Formula; Symmetry; Case; Method; Remark; Result; observed
Hg5 S4 Se1; R3m, rhombohedral; -; Stillinger-Weber (force field); -; elastic constant C44 20.71 GPa; -
Ba1 O6 Pb1 Zr2; P4/mmm, tetragonal; -; PBEsol; -; "density 7.148 g/cm³; mean distance to the nearest neighbour 2.256 Å; lattice constant a 5.892 Å; lattice constant c 4.169 Å; mean distance from the Pb site to its 12 nearest neighbours 2.948 Å"; -
Sr3Zr2TiO9; Cmmm; +1.5% shear strain between [010] and [100]; AM05; -; hole mass (harmonic mean over directions) 1.361 m_e; -
inverse perovskite La3InN; -; -; optB88-vdW; -; volume 27.6 Å³ per atom; volume 26.96 Å³/atom (diffraction)
La1 O8 Sc1 Ta2; Cm, monoclinic; -1% (001) biaxial strain; PBEsol; -; "lattice constant a 14.80 Å; lattice constant b 3.857 Å; lattice constant c 5.530 Å; density 7.105 g/cm³; mean distance to the nearest neighbour 1.974 Å; shortest distance from La to its first shell of neighbours 2.393 Å"; -
Mn5 Se8; C2/m, monoclinic; -; r2SCAN; doubtful: it includes the strain energy of another functional's geometry; formation energy -0.57 eV per atom; -
PtPdGeSi; P21/m; -1% biaxial strain in the (001) plane; PBE; -; "density of states within about 0.2 eV of the Fermi level 0.297 states/eV per atom; energy relative to the unstrained cell 2.009 meV/atom; mean in-plane stress, positive in tension -1.920 GPa"; -
Bi2 Ge1 Te4; -; atomically thin sheet; PBE; -; ionization energy 5.22 eV; -
Ge5 S1 Se2 Te2; Cm, monoclinic; -4.5% (001) biaxial strain; PBEsol; -; "longest distance from Ge to its first shell of neighbours 3.081 Å; strain normal to the (001) plane 5.931 %"; -
Cd1 Te2 Zn1; P3m1, trigonal; under 6 GPa; PBEsol; without LO-TO splitting; highest zone-center phonon 207 cm⁻¹; -
F3 Y1; Fm-3m, cubic; -; HSE06@PBE; -; calculated smallest direct gap 8.620 eV; -
S2 Zr1; -; atomically thin sheet, in the PtS2 lattice; PBEsol; -; electron affinity 5.48 eV; -
Ru5 Ta3 W2; P2/m, monoclinic; under 16 GPa; LDA (VWN); -; density of states within about 0.2 eV of the Fermi level 0.606 states/eV per atom; -
α-MoSi2; I4/mmm; +2% biaxial strain in the (110) plane, other dimensions held; AM05; -; density of states within about 0.2 eV of the Fermi level 0.098 states/eV per atom; -
As1 Ga3 Sb2; Imm2, orthorhombic; under uniaxial strain of -0.8% in the [100] direction; PBE; without LO-TO splitting; highest zone-center phonon 239 cm⁻¹; -
Br2 I1 In3; P-6m2, hexagonal; -; SevenNet-0 (machine-learned potential); -; volume 39.4 Å³ per atom; -
Si; -; atomically thin sheet; LDA; -; work function 4.65 eV; -
Ca1 O6 Sr1 Ti1 Zr1; P-42c, tetragonal; -; r2SCAN; -; energy relative to the I-4 order 14.78 meV/atom; -
LiInO2; P4/nmm; -; PBE+D3(BJ); -; bulk modulus 111 GPa; -
F2 Li1 Mn2 N2; Cm, monoclinic; -0.5% (001) biaxial strain; PBE; not the ground state; "largest spin moment on one atom 3.762 μB; energy relative to the unstrained cell 0.480 meV/atom; mean in-plane stress, positive in tension -0.955 GPa"; -
Ge1 S4 Sb2; -; atomically thin sheet, isotropic in-plane strain of +0.5%; vdW-DF-cx; doubtful; electron affinity 5.96 eV; -
Cs1 H2 K1; R-3m, rhombohedral; -; PBEsol; -; "density 2.777 g/cm³; mean distance to the nearest neighbour 2.914 Å; lattice constant a 4.163 Å; lattice constant c 20.80 Å; mean distance from the K site to its 6 nearest neighbours 2.861 Å"; -
H2 Nb1 O6 Ta1; R32, rhombohedral; -; LDA; -; volume 8.7 Å³ per atom; -
thortveitite (Sc2Si2O7); C2/m, monoclinic; +3% (001) biaxial strain; PBE; -; calculated band gap 4.12 eV; -